DFT results

evGW0@PBEsol run on beta-InSe [P63/mmc], under an applied pressure of 1 GPa finished: theoretical minimum direct energy gap = 1.207 eV; vs measured: InSe (P63/mmc): band gap 1.34 eV (as the energy of the lowest free exciton, at 17 K, by optical absorption, on a single crystal)
r2SCAN run on ScAl3N4 [P-43m] finished: theoretical minimum direct energy gap = 4.205 eV
r2SCAN+SOC run on Li3LaAs2 [P-3m1] finished: theoretical minimum direct energy gap = 1.153 eV
vdW-DF2 run on tetragonal strontium palladium telluride (SrPdTe) [I41md] (remark: doubtful: the gap is so narrow that the bands may be crossed or inverted) finished: theoretical minimum direct energy gap = 0.457 eV
M06 run on Na3PTe4 [Pmn21] finished: theoretical minimum direct energy gap = 2.498 eV
B3PW91 run on CaNb2O6 [Pbcn] finished: theoretical minimum direct energy gap = 5.679 eV
HSE06+D3(BJ) run on trigonal BiSBr [P3m1] finished: theoretical minimum direct energy gap = 2.388 eV; vs measured: BiSBr (Pnma): smallest direct gap 2.03 eV (film, photothermal deflection spectroscopy)
HSE06 run on triclinic Li2ZnSiTe4 [P1] finished: theoretical minimum direct energy gap = 1.472 eV
mTASK run on triclinic C31H27NO [P1] finished: theoretical minimum direct energy gap = 2.599 eV
PBEsol run on tetragonal SiO2 [I41/amd], initial symmetry I41/amd finished: theoretical minimum direct energy gap = 5.761 eV; vs measured: SiO2 (P42/mnm): optical gap 8.75 eV (single crystal, 290 K, optical absorption threshold)
GW (G0W0 from HSE06) run on trigonal tin zinc selenide (SnZnSe2) [P3m1], under an applied pressure of 2 GPa finished: theoretical minimum direct energy gap = 1.134 eV
PBEsol run on hexagonal yttrium gold oxide (YAuO2) [P63/mmc], [11-20] axis strained by +3%, remaining dimensions unchanged finished: theoretical minimum direct energy gap = 2.660 eV